First-principles data

At the SevenNet-l3i5 (machine-learned potential) level, AgCrZrS4 (silver chromium zirconium sulfide) (No. 10) shows a V/N of 20.9 A^3/atom.
According to PBE, rutile (titanium dioxide) (-3% (001) biaxial strain) has a V/N of 10.3 A^3/atom. In the lab, unstrained TiO2 (P42/mnm) shows a volume of 10.41 Å³/atom (diffraction).